First-principles data

formula & symmetry & system & theory & remark & result & lab value \\
\hline
Co1 Cu2 Se4 Sn1 & C2 & - & DFT (PBE) & - & calculated E_gap 0.00 eV & - \\
Al2 Ga3 P6 Sc1 & P3m1 & - & DFT (PBE) & - & electron effective mass m* 0.70 m_0 & - \\
C1 O6 Si2 & C2 & under uniaxial strain of +2% in the [010] direction, other dimensions fixed & HSE06@PBE & - & calculated direct band gap 8.073 eV & - \\
Hf1 Si4 Ti3 & Pm & uniaxially strained by -1.2% along [001] & DFT (PBEsol) & - & cell length a 5.045 Å; unit-cell parameter b 3.670 Å; unit cell dimension c 6.488 Å; ρ 6.005 g/cm3; avg. NN distance rNN 2.492 Å; minimum distance from Si to its nearest neighbors 2.398 Å & - \\
SiGe & Pmm2 & +0.8% biaxial strain in the (001) plane & DFT (PBE) & without LO-TO splitting & top zone-centre optical mode 452 1/cm & Si0.5Ge0.5 (diamond-type random alloy, Fd-3m): highest zone-centre phonon 490 cm⁻¹ (film, 300 K, Raman scattering) \\
Ca2Ni21B6 & Fm-3m & - & DFT (PBE) & - & calculated band gap on the k-point mesh, which may exceed the true gap (0 if below 0.1 eV) 0.00 eV & - \\
C5 Si3 & - & 2D sheet, -1.6% in-plane biaxial strain & r2SCAN meta-GGA & - & strain energy Es 10.75 meV atom⁻¹; mean normal membrane stress (tension positive) -5.181 N/m & - \\
In1 N4 Sc3 & R-3m & - & DFT (PBEsol) & - & cell length a 3.207 Å; unit cell dimension c 31.10 Å; ρ 5.499 g/cm3; avg. NN distance rNN 2.246 Å; minimum distance from In to its nearest neighbors 2.305 Å; longest In bond length in the first coordination shell 2.305 Å & - \\
Ca1 Ni2 Si2 & I4/mmm & - & DFT (PBE) & - & DOS within ~0.2 eV of EF 0.591 states/eV per atom; ħω_p (directional average) 5.302 eV; ħω_p,ab 5.303 eV; Drude plasma energy ħω_p along the c axis 5.300 eV; ρ0λ averaged over transport directions 9.607 10⁻¹⁶ Ω m²; in-plane ρλ product 8.943 10⁻¹⁶ Ω m² & - \\
Al2 C1 Te1 & R3m & - & DFT (PBEsol) & - & formation energy from the elements 0.07 eV per atom & - \\
NbSnS4 & - & sheet & DFT (PBE) & - & cell length a 3.556 Å; unit-cell parameter b 6.489 Å; avg. NN distance rNN 2.505 Å; out-of-plane distance between the outermost atoms 2.890 Å & - \\
N2 Ta1 Zr1 & P-6m2 & - & DFT (PBEsol) & - & DOS within ~0.2 eV of EF 0.361 states/eV per atom; Hill-averaged shear modulus GH 174.1 GPa; VRH-averaged elastic modulus E 439.9 GPa; elastic stiffness coefficient c11 563.6 GPa; elastic stiffness coefficient c12 188.3 GPa; elastic stiffness coefficient c13 172.4 GPa & - \\
LiTl2InF6 & Fm-3m & - & vdW-DF2 & - & volume per atom 16.2 Å3/atom & - \\
Al1 As1 In3 Sb3 & Pmmm & - & DFT (PBE) & - & ρ 6.357 g/cm3; avg. NN distance rNN 2.872 Å; cell length a 4.052 Å; unit-cell parameter b 5.885 Å; unit cell dimension c 8.891 Å; average Sb-site bond length (6 nearest neighbors) 3.031 Å & - \\
Co8 Nb2 Ni1 Ta1 & Pmm2 & - & DFT (PBE) & - & magnetic moment per atom 0.30 Bohr magnetons per atom & - \\
RePdAs & P31m & - & DFT (PBE) & doubtful & unit cell dimension c 4.238 Å; average Re-site bond length (11 nearest neighbors) 2.920 Å & - \\
B8 N7 P1 & Fmm2 & - & DFT-LDA & - & calculated E_gap 1.97 eV & - \\
Mg5 S6 Zn1 & P4/mmm & - & MACE-MPA-0 (machine-learned potential) & - & elastic stiffness coefficient c44 50.80 GPa & - \\
SnMoS4 & P-6m2 & +2% biaxial strain in the (0001) plane & PBE+D3(BJ) & without LO-TO splitting & top zone-centre optical mode 411 1/cm & - \\
PbCoAsO5 & C2/m & - & r2SCAN meta-GGA & - & largest single-site spin moment (m_max) 2.880 Bohr magnetons & - \\
CaMgPt3O8 & R3m & - & SevenNet-0 (machine-learned potential) & - & formation energy from the elements -1.27 eV per atom & - \\
B1 Ga2 In3 N6 & Cm & - & DFT (PBE) & - & electron effective mass m* 0.09 m_0 & - \\
As1 Ga3 P2 & P3m1 & with the lattice vectors of In3P2As & DFT-LDA & - & lowest optical-branch frequency at the BZ center (negative for an imaginary mode) 66.43 1/cm & - \\
In1 N2 Y1 & R-3m & - & HSE06 hybrid DFT & - & calculated E_gap 2.83 eV & - \\
Ca1 O3 Ti1 & Pm-3m & with the lattice vectors of CaZrO3 & DFT (PBE) & doubtful & harmonic mean of the directional hole effective masses 1.363 m_0 & - \\
SbBN2 & P-6m2 & - & optB88-vdW & - & formation energy from the elements 1.47 eV per atom & - \\
cubic BaTiO3 & - & - & AM05 & - & electron effective mass m* 0.55 m_0 & BaTiO3 (P4mm): electron mass 6.5 m_e \\
B1 LiCl & - & +1.6% equibiaxial strain in (110) & rSCAN & - & harmonic mean of the directional hole effective masses 1.172 m_0; strain energy Es 1.409 meV atom⁻¹; average in-plane stress (tensile positive) 1.187 GPa & - \\
Mo2 W1 & P-3m1 & (0001) in-plane biaxial strain of +3.6%, no out-of-plane cell relaxation & EAM (force field) & without LO-TO splitting & top zone-centre optical mode 220 1/cm & - \\
Ge1 Ir3 Si2 Ti3 & P-6 & - & PW91 & - & formation energy from the elements -0.88 eV per atom & - \\
Ge1 In1 & I-4m2 & - & r2SCAN meta-GGA & - & DOS within ~0.2 eV of EF 0.464 states/eV per atom & - \\
O6 Pb1 Sn1 Ti2 & Pmm2 & - & DFT (PBE) & - & magnetic moment per atom 0.07 Bohr magnetons per atom & - \\